First-principles data

| Crystal | Space group | Case | Functional | Remark | Result | experimental value |
|---|---|---|---|---|---|---|
| In4As3S | I-42m | - | r2SCAN+rVV10 | - | net magnetization 0.0 μB/atom | - |
| orthorhombic lanthanum gallate | - | - | r2SCAN0 | - | mean atomic volume 12 Å³ per atom | volume 11.74 Å³/atom (diffraction) |
| TiVGaN | P6₃mc | - | r2SCAN meta-GGA | - | maximum local moment m_max 0.84 μB; μ_0M_s 0.00 T; spin polarization ratio at the Fermi energy (absolute value) 0.00 %; energetic preference for ferromagnetism over the lowest-lying alternative ordering -36 meV per magnetic atom | - |
| Ca₁₉Ag₈N₇ | Fm3̄m | - | r2SCAN meta-GGA | - | net magnetization 0.0 μB/atom | - |
| LaGe₂ (lanthanum digermanide) | Cmcm | - | r2SCAN meta-GGA | - | enthalpy of formation -0.6 eV/atom | - |
| (213̄1) BaPd₃Tl₂ surface | P6mm | - | r2SCAN meta-GGA | - | surface energy σ 0.9 J/m² | - |
| Cu₃TiS₄ | I4̄2m | - | r2SCAN+rVV10 | - | maximum local moment m_max 0.17 μB; μ_0M_s 0.07 T; spin polarization ratio at the Fermi energy (absolute value) 56 %; energetic preference for ferromagnetism over the lowest-lying alternative ordering 6 meV per magnetic atom | - |
| (11̄0) CaLa₈Sc₇O₂₄ surface | P1̄ | - | r2SCAN meta-GGA | - | surface energy σ 1.1 J/m² | - |
| La₂Pd₁₅Ag₂ | R3̄m | - | r2SCAN meta-GGA | - | computed band gap 0.0 eV | - |
| Sr6ScGa(BO3)6 | R-3 | - | r2SCAN meta-GGA | - | shear modulus 53 GPa; Young modulus 134 GPa | - |
| CaAuBi | F-43m | - | r2SCAN+rVV10 | another defect is cheaper | ΔE for the lowest-energy site swap of two unlike atoms 3.64 eV | - |
| Td-NbIrTe4 | Pmn21 | - | r2SCAN+rVV10 | - | sliding energy barrier 4.84 meV Å⁻²; energy barrier for interlayer sliding at the more resistant gap if two exist 4.84 meV Å⁻² | - |
| AgZn2AlSe4 | I-42m | (102) surface | the study of adsorption in HSE06 (starting from r2SCAN's structures) | - | CO adsorption energy (HSE06) -0.46 eV | - |
| (112̄0) Cs₃Tb₂Br₉ surface | R3̄c | - | r2SCAN+rVV10 | - | surface energy σ 0.2 J/m² | - |
| Gd₃InO₆ | R3̄ | - | r2SCAN meta-GGA | - | crystal elongation from the Wulff construction 1; flatness of the Wulff polyhedron 1.04; largest {hkl} Wulff area fraction 34 %; average surface energy of the equilibrium crystal shape 1.269 J/m²; formation energy E_f of 5 nm NPs -3.095 eV/atom; equilibrium morphology sphericity 0.93 | - |
| Zn2SnO4 | P4122 | - | HSE06 hybrid DFT | - | computed minimum direct band gap 3.30 eV; computed SOC-corrected band gap 3.30 eV | - |